Calculated properties

Calculations on the Tb-Rh-Pb compound TbRhPb [P-62m, hexagonal] with DFT (r2SCAN) yield a cell volume per atom of 22 Å3/atom.

With r2SCAN+rVV10, we obtain for PbCu2HgTeSe3 [Cm, monoclinic] a cell volume per atom of 26 Å3/atom.

Calculations on the Ho-U-Ni compound HoU2Ni9 [R-3m, rhombohedral] with DFT (r2SCAN) yield a cell volume per atom of 14 Å3/atom.

Calculations on the Li-Ag-Au compound LiAg3Au3 [P63/m, hexagonal] with DFT (r2SCAN) yield a cell volume per atom of 17 Å3/atom.

Calculations on the Ca-In-Bi compound Ca5In2Bi6 [Pbam, orthorhombic] with r2SCAN+rVV10 yield a cell volume per atom of 32 Å3/atom.

With DFT (r2SCAN), we obtain for the Zr-Ga compound ZrGa2 [Cmmm, orthorhombic] a cell volume per atom of 18 Å3/atom. Experiment gives it a volume of 17.69 Å³/atom (diffraction).

Calculations on Al2MoO6 [P42/mnm] with r2SCAN+rVV10 yield a cell volume per atom of 10 Å3/atom.

With DFT (r2SCAN), we obtain for the Ce-Mg-Ni compound CeMgNi4 [F-43m, cubic] a cell volume per atom of 14 Å3/atom.

With DFT (r2SCAN), we obtain for the Nd-Bi compound Nd5Bi3 [P63/mcm, hexagonal] a cell volume per atom of 32 Å3/atom.

With DFT (r2SCAN), we obtain for the Ta-W compound Ta2W3 [I4/mmm, tetragonal] a cell volume per atom of 17 Å3/atom.

Calculations on lithium iridium oxide (LiIr2O6) [P321, trigonal] with DFT (r2SCAN) yield a cell volume per atom of 10 Å3/atom.

With hybrid DFT (HSE06), we obtain for CdAl4As4Se [R3m, rhombohedral] a cell volume per atom of 24 Å3/atom.

Calculations on Ti4ON3 [Pm-3m, cubic] with DFT (r2SCAN) yield a cell volume per atom of 10 Å3/atom.

Calculations on Y3Tl5 [Cmcm] with DFT (r2SCAN) yield a cell volume per atom of 27 Å3/atom.

With r2SCAN+rVV10, we obtain for GaSiO3 [P1] a cell volume per atom of 14 Å3/atom.

Calculations on stetindite (CeSiO4) with hybrid DFT (HSE06) yield a cell volume per atom of 13 Å3/atom. When it is measured, the volume is 12.49 Å³/atom (diffraction).

Calculations on PtBe7Sn8As16 [I-4] with r2SCANh yield a cell volume per atom of 22 Å3/atom.

Calculations on Bi2TeBr [R-3m, rhombohedral] with r2SCAN+rVV10 yield a cell volume per atom of 36 Å3/atom.

Calculations on Al2SeS [P3m1, trigonal] with rev-vdW-DF2 yield a cell volume per atom of 26 Å3/atom.

Calculations on PaNBr [R-3m, rhombohedral] with optB86b-vdW yield a cell volume per atom of 22 Å3/atom.

With r2SCAN+rVV10, we obtain for NaCuAu [P4/nmm] a cell volume per atom of 19 Å3/atom.

With r2SCAN+rVV10, we obtain for magnesium beryllium telluride (MgBe4Te5) [P3m1, trigonal] a cell volume per atom of 24 Å3/atom.

Calculations on CdAlSbSe [R3m, rhombohedral] with DFT (r2SCAN) yield a cell volume per atom of 29 Å3/atom.

With DFT (r2SCAN), we obtain for Ni3PdGe4 [P21/m] a cell volume per atom of 14 Å3/atom.